Simulation summary

1. RbRhTe2 (R-3m): PET-OMat-S (machine-learned potential) mean atomic volume 30.1 A^3/atom
2. CaSn2Sb (P4/mmm), under biaxial strain of -3% in the (001) plane: PET-OMat-S (machine-learned potential) mean atomic volume 27.3 A^3/atom
3. NiSi2 (P4/mmm): rVV10 mean atomic volume 13.6 A^3/atom [observed: NiSi2 (Fm-3m): volume 13.17 Å³/atom (diffraction)]
4. ordered Ba1.5Ca0.5Mg (P4/mmm): DFT (PBEsol) mean atomic volume 42.9 A^3/atom